Computed values

crystal & space group & system & experiment & theory & result \\
\hline
hcp Dy & P63/mmc & - & a = 3.59, c = 5.65 Å (hcp, 298 K) & vdW-DF2 & lattice constant a 3.661 Å; lattice constant c 5.714 Å \\
SrMgF4 & P21 & - & - & HSE06+D3 & lattice constant a 7.438 Å; lattice constant b 16.813 Å; lattice constant c 7.750 Å; cell angle β 104.98 degrees \\
spinel zinc gallate & - & - & static permittivity 10.5 (microwave Hakki-Coleman resonator) & r2SCANh & static dielectric constant 10.2 \\
chalcopyrite CuGaTe2 & I-42d & - & - & r2SCAN+rVV10 & elastic constant C33 81.5 GPa; elastic constant C44 38.0 GPa; elastic constant C66 38.4 GPa \\
triclinic strontium lithium nitridoaluminate & P$\bar{1}$, #2 & geometry optimized with r2SCAN & optical gap 4.7 eV & HSE06 & calculated band gap 4.09 eV \\
skutterudite Ru$_4$PrP$_{12}$ & - & - & bulk modulus 207 GPa (give or take 12, at room temperature, by x-ray diffraction under pressure, on a powder) & r2SCAN+D3 & bulk modulus 181 GPa \\
orthorhombic Na$_{3}$VB$_{6}$O$_{13}$ & P2$_{1}$2$_{1}$2$_{1}$, #19 & - & - & vdW-DF3-opt2 & formation energy -2.51 eV per atom \\
η-Ti$_{4}$Ni$_{2}$O & - & - & Ti4Ni2O (phase not stated): Young's modulus 261.9 GPa (reaction phase in brazed joint, nanoindentation) & r2SCAN+D4 & isotropic shear modulus 102 GPa; isotropic Young's modulus 255 GPa; isotropic Poisson's ratio 0.257; elastic constant C11 307 GPa; elastic constant C12 109 GPa; elastic constant C13 109 GPa \\
titanite-type CaSi$_{2}$O$_{5}$ & - & - & a = 6.342 Å (single crystal, single-crystal X-ray diffraction at room pressure, on the paper's own axes) & MS2 & lattice constant a 6.358 Å; lattice constant b 8.390 Å; lattice constant c 6.558 Å; cell angle β 113.41 degrees \\
coloradoite (mercury telluride) & - & - & formation enthalpy -33.9 kJ/mol (298 K) & revPBE+D3 & formation energy -0.03 eV per atom \\
Ba2BiInSe5 & Cmc21 & - & optical gap 1.4 eV (powder, 298 K, diffuse reflectance) & HSE06 & calculated band gap 1.83 eV \\
vacancy-ordered double perovskite cesium tellurium iodide & - & - & - & r2SCAN, corrected for spin-orbit coupling & formation energy -0.94 eV per atom \\